Simulation summary

As measured, Li3P (P63/mmc) has a = 4.273 Å (Na3As type). With r2SCAN meta-GGA, we obtain for hexagonal Li3P (space group P63/mmc) (remark: doubtful) a length of lattice vector a of 4.215 Å and an average nearest-neighbour interatomic distance of 2.466 Å.

Calculations on LaYO3 (space group P3m1) (at 6 GPa) with WC (remark: doubtful) yield a m_h* (harmonic average over directions) of 1.094 m0.

Calculations on Li (elemental lithium) (space group Im-3m) (-3% (001) biaxial strain) with DFT (PBEsol) yield a ρλ figure of merit for basal-plane transport of 9.384 10⁻¹⁶ Ω m², a c-axis resistivity–mean free path product of 9.377 10⁻¹⁶ Ω m², an E_strain of 0.088 meV/atom and a ⟨σ_∥⟩ (tension positive) of -0.058 GPa.

Experiment gives Ba2ZrO4 (I4/mmm) a volume of 17.16 Å³/atom (diffraction). With rigid-ion Morse (force field), we obtain for Ruddlesden-Popper Ba2ZrO4 an average volume per atom of 17 Å³/atom.